Simulation summary

TiTaB2 (P4/mmm) by GGA-PBEsol (remark: without LO-TO splitting) → highest Γ-point phonon frequency 634 cm-1
alpha-AlLiO$_2$, uniaxial strain ∥ [0001]: -1.5% by PET-OMat-S (machine-learned potential) → strain energy 1.412 meV per atom, σ$_{uniaxial}$ (tensile > 0) -3.687 GPa
ScLuP$_2$O$_8$ (I$\bar{4}$m2) by GGA-PBEsol → ΔH$_f$ -3.06 eV per atom
layered LiCoO2 (R-3m) by GGA-PBEsol → a-axis length 2.815 Å, lattice parameter c 13.80 Å, density ρ 5.148 g/cc, average nearest-neighbor distance 1.951 Å, mean separation ⟨d⟩ between cobalt and its 6 closest neighbors 1.908 Å; vs measured: a = 2.817, c = 14.058 Å (HT, alpha-NaFeO2 type), density 5.05 g/cm³ (layered rhombohedral)
HfSiC$_2$ (R3m), uniaxial strain ∥ [0001]: -2% by rSCAN (remark: doubtful) → hole conductivity effective mass (directional harmonic mean) 1.393 m0
Nb$_2$HfZrN$_4$ (P$\bar{6}$m2) by DFT-LDA (remark: doubtful: it includes the strain energy of another functional's geometry) → ΔH$_f$ -1.83 eV per atom
B3 BeTe by GGA-PBE → CBM effective mass 0.36 m0
NiZr$_2$ (I4/mcm) by GGA-PBEsol → resistivity ρ at 300 K 65.7 uOhm cm
Na (C2/m) by GGA-PBEsol → electronic density of states near the Fermi level (within about 0.4 eV) 0.467 states/eV per atom, isotropic shear modulus μ (Hill approximation) 3.42 GPa, VRH Young's modulus 9.02 GPa, total energy with respect to the body-centered cubic phase -2.52 meV per atom, polycrystalline longitudinal sound velocity 3.458 km s⁻¹; vs measured: Na (bcc, Im-3m): shear modulus 2.53 GPa (298 K), Young's modulus 6.8 GPa, longitudinal speed of sound 3310 m/s
RuIrCuAg (P4mm) by GGA-PBEsol → wavenumber of the lowest-lying optical phonon at the Brillouin zone centre (negative if imaginary) 96.93 cm-1, phonon-induced electrical resistivity parallel to the basal plane at room temperature 6.770 uOhm cm, phonon resistivity ρ$_{ph}$ parallel to c at room temperature 12.60 uOhm cm, EPC constant λ 0.179, electronic mean free path at room temperature 13.50 nm
Li (Im$\bar{3}$m), (111) in-plane biaxial strain of -2.25%, no out-of-plane cell relaxation by PET-OMat-S (machine-learned potential) → strain energy 2.136 meV per atom, ⟨σ$_∥$⟩ (tension positive) -0.781 GPa
CaZn2P2 (P-3m1) by HSE06@PBE → theoretical min. direct gap 1.926 eV
SiC (P3m1), +0.75% isotropic strain within the (0001) plane by GFN1-xTB (tight binding) → average volume per atom 11.7 Å³ per atom; vs measured: unstrained SiC (R3m): volume 10.33 Å³/atom (diffraction)
L12 Ir$_3$Hf by revPBE → electronic density of states near the Fermi level (within about 0.2 eV) 0.735 states/eV per atom, mean Fermi speed 4.757 10⁵ m/s
L11 CuPt, +2% isotropic strain within the (0001) plane by GGA-PBE → average volume per atom 14.3 Å³ per atom
AlTi$_2$N MAX phase, -0.5% isotropic strain within the (0001) plane by GGA-PBE → average volume per atom 13.1 Å³ per atom